First-principles data

PBEsol run on ordered RuRh2In0.5Ga2.5 (I4/mmm) finished: density of states N(E) averaged over approximately E_F ± 0.4 eV = 0.357 states/eV per atom, polycrystalline shear modulus in the Voigt-Reuss-Hill approximation = 84.24 GPa, polycrystalline Young's modulus (Hill) = 222.8 GPa, highest Gamma-point phonon wavenumber of the calculated cell = 250.8 1/cm, mixing energy relative to RuRh2Ga3 and RuRh2In3 in the P4/mmm structure = 23.24 meV atom⁻¹, Hill-averaged Poisson ratio = 0.322
PET-MAD-S 1.6 (machine-learned potential) run on Ag2AlAsS4 (P1), +2.4% biaxial strain in the (001) plane finished: lowest zone-center optical phonon frequency (negative if imaginary) = 28.93 1/cm
PBEsol run on SnO2 (tin dioxide) (Pbca), +1% biaxial strain in the (001) plane finished: energy relative to the unstrained structure = 2.450 meV atom⁻¹, half-trace of the in-plane stress tensor (compression negative) = 3.452 GPa
r2SCAN run on Cu3Sn (P63/mmc), +1% biaxial strain in the (0001) plane finished: a-axis length = 5.592 Å, c-axis lattice parameter = 4.204 Å, density ρ = 9.024 g/cm³, mean nearest-neighbour distance = 2.615 Å, distance from copper to the closest atom in its first coordination shell = 2.577 Å, longest Cu bond length in the first coordination shell = 3.009 Å [measured: unstrained Cu3Sn (orthorhombic Cu3Ti type, Pmmn): density 8.9 g/cm³]
PBEsol run on Rb2HgGeSe4 (I-42m) finished: formation energy from the elements = -0.7 eV atom⁻¹
PBEsol run on InAl2N3 (I-4m2), -0.5% biaxial strain in the (001) plane finished: energy relative to the unstrained structure = 0.437 meV atom⁻¹, half-trace of the in-plane stress tensor (compression negative) = -1.067 GPa
LDA run on CaRuN (P42/mmc) finished: volume per atom = 15 Å^3/atom
LDA run on HfRu2In (Fm-3m) (remark: without LO-TO splitting) finished: maximum zone-center phonon frequency (no LO-TO splitting) = 197 1/cm
B1WC run on Ca2AlNbO6 (Fm-3m) finished: volume per atom = 11 Å^3/atom
PBEsol run on ZrPdAg2 (I4/mmm) finished: volume per atom = 17 Å^3/atom
r2SCAN run on Ag2In2SeS3 (C2) finished: formation energy from the elements = -0.6 eV atom⁻¹
HSE06 run on Fe2AlGe (Fm-3m) finished: density of states N(E) averaged over approximately E_F ± 0.2 eV = 0.261 states/eV per atom, maximum atom-resolved spin moment = 0.000 μB
HSE06 run on spinel MgV2O4 (Fd-3m), +0.8% uniaxial strain along [001] (remark: not the ground state) finished: total magnetic moment per atom = 0.6 μB per atom
r2SCAN run on Sr2SiGeO6 (P21) finished: avg. distance from Ge to its 4 NNs = 1.759 Å
r2SCAN run on Ca2PdNiZn (Imm2), +3% biaxial strain in the (001) plane finished: density of states N(E) averaged over approximately E_F ± 0.2 eV = 0.474 states/eV per atom, energy relative to the unstrained structure = 10.53 meV atom⁻¹, half-trace of the in-plane stress tensor (compression negative) = 2.793 GPa
PBEsol run on BaIrNiCu (R3m), +0.8% biaxial strain in the (0001) plane (remark: without LO-TO splitting) finished: maximum zone-center phonon frequency (no LO-TO splitting) = 235 1/cm
LDA run on YHBrI (P63mc), -2% uniaxial strain along [0001] finished: energy relative to the unstrained structure = 1.133 meV atom⁻¹, uniaxial stress (+ tensile, − compressive) = -0.752 GPa
r²SCAN+D3(BJ) run on AgAlSe2 (P3m1) finished: computed bandgap = 1.5 eV [measured: AgAlSe2 (I-42d): band gap 2.55 eV]
M06-SX run on TaCu2Ga3 (P4/mmm) finished: density of states N(E) averaged over approximately E_F ± 0.2 eV = 0.223 states/eV per atom
PET-OMat-S (machine-learned potential) run on CuAgB2Se4 (P-1) finished: formation energy from the elements = -0.1 eV atom⁻¹
LDA run on In4LaY (F-43m) finished: formation energy from the elements = -0.5 eV atom⁻¹
PBEsol run on NbRuIr2 (P4/mmm) finished: bulk modulus = 331 GPa
GW (G0W0@r²SCAN) run on K2YSbTe4 (P2/m) finished: computed smallest direct gap = 2.018 eV
r²SCAN+rVV10 run on PdTeSe (P21/c) finished: a-axis length = 6.779 Å, b lattice parameter = 6.259 Å, c-axis lattice parameter = 6.411 Å, density ρ = 7.646 g/cm³, mean nearest-neighbour distance = 2.549 Å, ∠(a, c) of the conventional cell = 91.61 degrees